DFT results

Within GGA-PBE, monoclinic AlIn2O6Sc in Cm, no. 8 (+1% uniaxial strain along [100]) is found to have a CBM effective mass of 0.31 m₀.
Within GGA-PBE, rhombohedral Al2B3N5 in R3m, no. 160 (-1.5% uniaxial strain along [0001]) is found to have a CBM effective mass of 0.44 m₀.
Within GGA-PBEsol, tetragonal HfO6Sr2Zr in P4/mmm, no. 123 is found to have a CBM effective mass of 0.48 m₀.
Within r2SCAN+D4, orthorhombic Al2GaInSb4 in Pmm2, no. 25 (at 4 GPa) is found to have a CBM effective mass of 0.15 m₀.
rhombohedral GeSi4 in R3m, no. 160 (-1.5% uniaxial strain along [11-20]) was studied in GGA-PBEsol (remark: doubtful: the gap is so narrow that the bands may be inverted), where its CBM effective mass equals 0.26 m₀.
Within GGA-PBE, KNaH2S2 in Pm is found to have a CBM effective mass of 0.39 m₀.
monoclinic Al3InN8Sc4 in C2/m, no. 12 was studied in GGA-PBE, where its CBM effective mass equals 0.48 m₀.
Within DFT-LDA, trigonal Se in P3_121, no. 152 (-0.75% biaxial strain in the (0001) plane) (remark: doubtful: the gap is so narrow that the bands may be inverted) is found to have a CBM effective mass of 0.07 m₀.
Within GGA-PBEsol, trigonal CdHgS4Zn2 in P3m1, no. 156 is found to have a CBM effective mass of 0.10 m₀.
orthorhombic Cd3MgS4 in Amm2, no. 38 was studied in GGA-PBEsol, where its CBM effective mass equals 0.15 m₀.
SnC in P63mc (+3% biaxial strain in the (0001) plane) was studied in DFT-LDA, where its CBM effective mass equals 0.07 m₀.
chalcopyrite As2SiZn in I-42d, no. 122 was studied in MS2, where its CBM effective mass equals 0.34 m₀.
Within optB88-vdW, hexagonal MoS4W in P-6m2, no. 187 (+2% uniaxial strain along [11-20]) is found to have a CBM effective mass of 0.71 m₀.
Within GGA-PBEsol, rock-salt AgBr in Fm-3m, no. 225 (+1% biaxial strain in the (111) plane) is found to have a CBM effective mass of 0.18 m₀. Experiment gives unstrained AgBr (Fm-3m) an electron mass of 0.282 mₑ (a polaron mass, not the bare band mass, by cyclotron resonance).
cubic HfO4Si in F-43m, no. 216 (-1% biaxial strain in the (111) plane) was studied in DFT-LDA, where its CBM effective mass equals 0.65 m₀.
Within PW91, theta-Al2O3 (+1.6% biaxial strain in the (001) plane) is found to have a CBM effective mass of 0.37 m₀.
tetragonal GeHfO4 in I-4m2, no. 119 was studied in MS2, where its CBM effective mass equals 0.49 m₀.
monoclinic Ge3O8Sn in P2, no. 3 (-1% uniaxial strain along [001]) was studied in GGA-PBEsol, where its CBM effective mass equals 0.20 m₀.
Within GGA-PBEsol, orthorhombic GaNbO4 in Pmc2_1, no. 26 (+0.75% shear strain between [100] and [010]) (remark: doubtful) is found to have a CBM effective mass of 2.38 m₀.
trigonal GeO8Si2Sn in P3, no. 143 (at 2 GPa) was studied in r2SCAN+D3(BJ), where its CBM effective mass equals 0.57 m₀.
trigonal MgO3Zn2 in P3m1, no. 156 (+2.4% biaxial strain in the (0001) plane, other dimensions held) was studied in GGA-PBEsol, where its CBM effective mass equals 0.21 m₀.
Within GFN1-xTB (tight binding), an isolated sheet of Pt2S2Se4Ti (+2% uniaxial strain along a shortest lattice vector, other dimensions held) (remark: doubtful) is found to have a CBM effective mass of 3.88 m₀.
tetragonal Ga2HgTe4 in I-4, no. 82 was studied in GGA-PBE, where its CBM effective mass equals 0.08 m₀.
Within r²SCAN, Pb7S6Se in C2/m (+1% uniaxial strain along [001]) (remark: doubtful) is found to have a CBM effective mass of 0.17 m₀.
monoclinic LiNaTe4Y2 in Cm, no. 8 was studied in mBJ, where its CBM effective mass equals 0.48 m₀.
Within GGA-PBE, Cd5MnS5Se in P3m1 (at 0.5 GPa) (remark: doubtful: the gap is so narrow that the bands may be inverted) is found to have a CBM effective mass of 0.09 m₀.
Within r2SCAN+D3(BJ)-ATM, Rh2O3(III)-type In2O3 (+2.25% shear strain between [100] and [001]) is found to have a CBM effective mass of 0.18 m₀. In experiments on unstrained In2O3 (Ia-3), the electron mass is 0.3 m_e (crystalline).
Within GGA-PBE, rhombohedral BiNa2O12Pb6Sb in R-3, no. 148 is found to have a CBM effective mass of 2.49 m₀.
W2Se3Te in Imm2 (-1.5% biaxial strain in the (010) plane) was studied in PBE+D3(BJ) (remark: doubtful), where its CBM effective mass equals 0.40 m₀.
trigonal SeSiSr3 in P3m1, no. 156 was studied in GGA-PBEsol, where its CBM effective mass equals 0.34 m₀.
Within GGA-PBE, rhombohedral Al2GaO6Sc in R3, no. 146 is found to have a CBM effective mass of 0.43 m₀.
Within r²SCAN, tetragonal AsIn4P3 in I-42m, no. 121 is found to have a CBM effective mass of 0.06 m₀.